Compound & Space group & Case & Method & Remark & Result & lab value \\
\hline
L12 TaIr$_3$ & Pm$\bar{3}$m & Cd$_{Ta}$ defect, 1-in-8 replacement & DFT (r2SCAN) & doubtful & substitution energy 3.5 eV & - \\
YInO3 & P63cm & Ta substituting for Y (site 2 of 2), 1 in 6 & hybrid DFT (HSE06) & doubtful: the k-mesh, or the interpolation on it, may be too coarse & theoretical width of the largest electronic gap close to E$_F$ 2.748 eV; net spin magnetic moment per cell 0.999 μ_B; highest spin moment of any atom 0.122 μ_B & undoped YInO3 (P63cm): band gap = 3.8 eV (powder, diffuse reflectance edge) \\
(110) ordered Cd$_{0.5}$Zn$_{0.5}$S surface & Pmn2$_1$ & 13.7 Å thick & MS-B86bl & - & conduction band minimum below the vacuum level 3.8 eV & - \\
MgRu$_2$Ge$_2$ & I4/mmm & Mn$_{Ru}$ defect, 1-in-10 replacement & DFT (r2SCAN) & - & length of lattice vector a 4.181 Å; lattice parameter c 9.733 Å; mean dopant–neighbour distance over the 4 closest atoms 2.508 Å; ΔV/V (per-atom volumes) 0.450 % & - \\